Computed values

We ran DFT-PBEsol on PdPt₄ (space group C2/m) (+1% uniaxial strain parallel to [010]) and found that its mean atomic volume is 14.9 Å3/atom.

We ran DFT-HSE06 on dolomite-type MgCdC₂O₆ (space group R3̄) and found that its calculated energy band gap is 5.67 eV.

When Au3Li7 (space group C2/m) (on the lattice of Au3Ag7) is calculated with DFT-r2SCAN, the mean density of states in a window of roughly ±0.2 eV centred on EF is 0.352 states/eV per atom, the arithmetic mean of the Voigt and Reuss shear moduli is 11.05 GPa, the E_Hill is 27.97 GPa, the VRH Poisson's ratio is 0.265, the vL (polycrystal) is 2.377 km/s and the vt (polycrystal) is 1.343 km/s.

When A15 Mo₃Pt (space group Pm3̄n) is calculated with r2SCAN+rVV10 (remark: doubtful), the mean density of states in a window of roughly ±0.2 eV centred on EF is 0.868 states/eV per atom.

When K₂TaNbO₆ (space group P4/mmm) is calculated with evGW0@r2SCAN, the calculated smallest valence-to-conduction band gap at the same k-point is 3.382 eV.

We ran vdW-DF-cx on La4IrO7 (space group C2/m) (at 6 GPa) and found that its calculated energy band gap is 0.00 eV.

When MnRuSi₂ (space group P2₁) is calculated with PET-OMat-S (machine-learned potential) (remark: without LO-TO splitting), the maximum zone-center phonon frequency (no LO-TO splitting) is 446 1/cm.

We ran HLE17 on Hf2Pt2S3Se5 (space group P3m1) (-1% uniaxial strain along [1-100]) and found that its calculated energy band gap is 0.42 eV.

We ran DFT-PBEsol on GeSn₆C (space group Amm2) and found that its mean density of states in a window of roughly ±0.2 eV centred on EF is 0.320 states/eV per atom.

When Ti₂CuAl (space group P2₁/m) (-2.4% uniaxial strain parallel to [100]) is calculated with PET-MAD-S 1.6 (machine-learned potential), the mean atomic volume is 15.1 Å3/atom.

When MgBe3Se4 (space group P-43m) (+1.5% biaxial strain in the (001) plane) is calculated with PET-OMat-S (machine-learned potential), the mean atomic volume is 20.0 Å3/atom.

We ran B3LYP on CaSe (space group R3̄m) and found that its calculated energy band gap is 3.80 eV. Measurements on CaSe (Fm-3m) find a band gap of 3.85 eV.